Eu5Bi3 (P63/mcm): theory against experiment

### Lattice constant c
| source | value | notes |
|---|---|---|
| DFT-PBEsol | 6.889 Å | calculated |
| lab | 7.326 Å | diffraction |

### Lattice constant a
| source | value | notes |
|---|---|---|
| DFT-PBEsol | 9.418 Å | calculated |
| lab | 9.555 Å | diffraction |

### Volume
| source | value | notes |
|---|---|---|
| r2SCAN+rVV10 | 34.5 Å³/atom | calculated |
| lab | 36.20 Å³/atom | diffraction |